Simulation summary

According to r2SCAN+D3, BaFe<sub>2</sub>Se<sub>3</sub> (space group Pnma, #62) has a longitudinal sound velocity of 3.47 km/s, a shear wave velocity of 1.90 km/s and a Debye temp. of 215 K. Measurements on it find a Debye temperature of 183 K (polycrystal, calorimetric, T^3 term of a T^3 + T^5 fit to low-temperature heat capacity).